DFT results

At the DFT-PBEsol level, tetragonal Sr2Pd4As3 in I-4m2 shows a volume of 20 Å³ per atom.

At the DFT-PBEsol level, tetragonal Hf2Ni2Au in P4/mbm shows a volume of 16 Å³ per atom.

At the DFT-PBEsol level, Sc4IrAu2In in C2/m shows a volume of 19 Å³ per atom.

According to SevenNet-l3i5 (machine-learned potential), rhombohedral Ba2Pt in R-3m has a volume of 50 Å³ per atom.

According to SevenNet-0 (machine-learned potential), CsLaTe2 in R3m has a volume of 45 Å³ per atom.

At the DFT-r2SCAN level, Ba6CaMg in I4/mmm (remark: doubtful: it relaxed to a cell whose proportions differ from the given one's by over 8%) shows a volume of 57 Å³ per atom.

At the DFT-PBEsol level, Ba2Cu3AuP8 in C2 shows a volume of 20 Å³ per atom.

According to DFT-r2SCAN, monoclinic MgTl2SiTeSe3 in Cm has a volume of 29 Å³ per atom.

According to r²SCAN+D3(BJ), Hf2PtSe4TeS in Cm has a volume of 24 Å³ per atom.

At the DFT-PBEsol level, Rb4KH5 in R-3m shows a volume of 25 Å³ per atom.

According to DFT-PBEsol, Y4RuNi3 in P4/mmm has a volume of 19 Å³ per atom.

According to DFT-r2SCAN, orthorhombic TiNbMo5 in Fmm2 has a volume of 16 Å³ per atom.

According to DFT-r2SCAN, tetragonal AgTlI2 in I4/mcm has a volume of 34 Å³ per atom. Experiment gives it a volume of 33.30 Å³/atom (diffraction).

At the DFT-r2SCAN level, monoclinic MoCo4 in C2/m shows a volume of 12 Å³ per atom.

According to DFT-HSE06, Sr2Bi2NiTe2O12 in R-3 has a volume of 13 Å³ per atom.

According to PET-OMat-S (machine-learned potential), Co3AgPd2Sb6 in R-3 has a volume of 19 Å³ per atom.

According to EAM (force field), Al2Mo4W in R3m has a volume of 16 Å³ per atom.

At the DFT-r2SCAN level, monoclinic Ag5Al3 in C2/m shows a volume of 16 Å³ per atom.

According to DFT-r2SCAN, tetragonal Rh8Ni in I4/mmm has a volume of 13 Å³ per atom.

According to DFT-PBEsol, KAg3ZrSe2S2 in Cmm2 has a volume of 27 Å³ per atom.

According to DFT-r2SCAN, GdFeO3-type lanthanum titanium trioxide has a volume of 12 Å³ per atom. In the lab, LaTiO3 (Pnma) shows a volume of 12.52 Å³/atom (diffraction).

At the SevenNet-0+D3(BJ) (machine-learned potential) level, Bi4Sb2Se4Te5 in Cm shows a volume of 31 Å³ per atom.

At the EAM (force field) level, monoclinic FeCo2Pd2Pt in Cm shows a volume of 13 Å³ per atom.

According to MACE-MPA-0+D3(BJ) (machine-learned potential), monoclinic Be2Ge2PSb3 in C2 has a volume of 23 Å³ per atom.

At the DFT-PBEsol level, tetragonal Ir3Fe4 in I4/mmm shows a volume of 12 Å³ per atom.

According to r²SCAN+rVV10, rhombohedral MgCu5 in R32 has a volume of 12 Å³ per atom.

At the DFT-r2SCAN level, monoclinic Ti2GeWC4 in Cm shows a volume of 13 Å³ per atom.

At the DFT-PBEsol level, monoclinic Y2ZnSnN4 in Pm shows a volume of 16 Å³ per atom.

According to DFT-HSE06, Ac2S2Te in P-3m1 has a volume of 33 Å³ per atom.

According to DFT-r2SCAN, monoclinic Hf2Mo2C3 in C2/m has a volume of 13 Å³ per atom.

According to DFT-HSE06, rhombohedral CsRbHCl in R3m has a volume of 35 Å³ per atom.

According to DFT-r2SCAN, cubic Sc6In2N in Fm-3m has a volume of 20 Å³ per atom.